First-principles data

In₂AlN₂As(100) surface (space group Imm2, No. 44), 3.7 Å thick by DFT (PBEsol) => calculated lowest direct band-gap energy E_dir 1.907 eV
SiP (space group R3̄m, No. 166), 2D sheet, 2-layer by HSE06+D3 => calculated lowest direct band-gap energy E_dir 2.858 eV; vs measured: bulk SiP (Cmc21): band gap 1.71 eV